First-principles data

[PET-OMAD-S (machine-learned potential)] AuAgBa2O4 [No. 12]: lowest zone-center optical phonon frequency (negative if imaginary) = 31.09 1/cm
[PET-OMat-S (machine-learned potential)] RuNaF6 [No. 148], +1% (0001) biaxial strain, out-of-plane dimension fixed (remark: doubtful: it relaxed to a cell whose proportions differ from the given one's by over 8%): strain energy = 0.069 meV/atom, half-trace of the in-plane stress tensor (compression negative) = 0.131 GPa
[MACE-MPA-0+D3(BJ) (machine-learned potential)] Al5In2As6Sb [No. 160], (0001) biaxial strain, ε = -1.5% (remark: without LO-TO splitting): highest phonon wavenumber at q = 0 (without LO–TO splitting) = 364 1/cm
[HSE06 hybrid DFT] InGaAl2N4 [Cm]: computed smallest valence-to-conduction band gap at the same k-point = 2.945 eV
[r²SCAN-L] In4Ni [No. 221]: DOS near E_F (about ±0.2 eV) = 0.567 states/eV per atom
[r²SCAN+SOC] Al2PSb [R3m]: computed E_gap = 0.50 eV
[optB86b-vdW] CdSnO3 [R3c]: computed E_gap = 0.88 eV [observed: CdSnO3 (Pnma): optical gap = 3.0 eV (at an unstated temperature)]
[PET-MAD-S 1.6+D3(BJ) (machine-learned potential)] TiAgCuFr2S4 [No. 21]: bulk modulus B_0 = 30 GPa